Crystal & Space group & measured & Functional & Result \\
\hline
CaLa2Se4 & Fd-3m & - & r2SCAN+rVV10 & bandgap pressure coefficient α$_{P}$ -31.8 meV/GPa; theoretical volumetric deformation potential of the energy gap 1.49 eV; theoretical direct band gap deformation potential ∂E$_{g}$,dir/∂ln V 1.18 eV; bulk modulus of elasticity 46.9 GPa \\
Mg$_{2}$AsPO$_{7}$ & Cm & - & r²SCAN & bandgap pressure coefficient α$_{P}$ 69.5 meV/GPa; theoretical volumetric deformation potential of the energy gap -7.30 eV; theoretical direct band gap deformation potential ∂E$_{g}$,dir/∂ln V -4.67 eV; bulk modulus of elasticity 105 GPa \\
CdC$_{6}$O$_{4}$Cl$_{2}$·3H$_{2}$O & C2/c & - & r2SCAN+rVV10 & bandgap pressure coefficient α$_{P}$ -26.8 meV/GPa; theoretical volumetric deformation potential of the energy gap 0.64 eV; theoretical direct band gap deformation potential ∂E$_{g}$,dir/∂ln V 0.01 eV; bulk modulus of elasticity 23.9 GPa \\
MnHfF$_{6}$ & R$\bar{3}$ & - & r2SCAN+U & bandgap pressure coefficient α$_{P}$ -11.6 meV/GPa; theoretical volumetric deformation potential of the energy gap 0.06 eV; theoretical direct band gap deformation potential ∂E$_{g}$,dir/∂ln V -0.30 eV; logarithmic volume derivative of the magnetic moment 0.00; bulk modulus of elasticity 5.3 GPa \\
Mg$_{2}$NiF$_{6}$ & P4$_{2}$/mnm & - & r2SCAN+U & bandgap pressure coefficient α$_{P}$ 5.7 meV/GPa; theoretical volumetric deformation potential of the energy gap -0.64 eV; theoretical direct band gap deformation potential ∂E$_{g}$,dir/∂ln V -0.69 eV; logarithmic volume derivative of the magnetic moment -0.01; bulk modulus of elasticity 111 GPa \\
ZnScInO$_{4}$ & Imma & - & r²SCAN & bandgap pressure coefficient α$_{P}$ 32.2 meV/GPa; theoretical volumetric deformation potential of the energy gap -5.16 eV; theoretical direct band gap deformation potential ∂E$_{g}$,dir/∂ln V -4.72 eV; bulk modulus of elasticity 160 GPa \\
CaTi5O11 & Pnma & - & r²SCAN & bandgap pressure coefficient α$_{P}$ 0.2 meV/GPa; theoretical volumetric deformation potential of the energy gap -0.04 eV; theoretical direct band gap deformation potential ∂E$_{g}$,dir/∂ln V -2.22 eV; bulk modulus of elasticity 178 GPa \\
calcium stannate & C2/c & CaSnO3 (Pnma): bulk modulus = 163 GPa (high-pressure diffraction) & r²SCAN & bandgap pressure coefficient α$_{P}$ 65.5 meV/GPa; theoretical volumetric deformation potential of the energy gap -10.9 eV; theoretical direct band gap deformation potential ∂E$_{g}$,dir/∂ln V -9.73 eV; bulk modulus of elasticity 166 GPa \\
Cu2CdGeTe4 & I-42m & - & r2SCAN+rVV10 & bandgap pressure coefficient α$_{P}$ 26.0 meV/GPa; theoretical volumetric deformation potential of the energy gap -1.41 eV; theoretical direct band gap deformation potential ∂E$_{g}$,dir/∂ln V -3.21 eV; bulk modulus of elasticity 54.4 GPa \\
Ba2HgO2Br2 & C2/m & - & r2SCAN+rVV10 & bandgap pressure coefficient α$_{P}$ 55.0 meV/GPa; theoretical volumetric deformation potential of the energy gap -2.21 eV; theoretical direct band gap deformation potential ∂E$_{g}$,dir/∂ln V -2.82 eV; bulk modulus of elasticity 40.1 GPa \\
Rb$_{3}$PdF$_{5}$ & P4/mbm & - & r²SCAN & bandgap pressure coefficient α$_{P}$ 16.8 meV/GPa; theoretical volumetric deformation potential of the energy gap -0.46 eV; theoretical direct band gap deformation potential ∂E$_{g}$,dir/∂ln V -0.51 eV; bulk modulus of elasticity 27.5 GPa \\
MgZnTe2 & Pna21 & - & r2SCAN+rVV10 & bandgap pressure coefficient α$_{P}$ 111 meV/GPa; theoretical volumetric deformation potential of the energy gap -4.96 eV; theoretical direct band gap deformation potential ∂E$_{g}$,dir/∂ln V -4.96 eV; bulk modulus of elasticity 44.6 GPa \\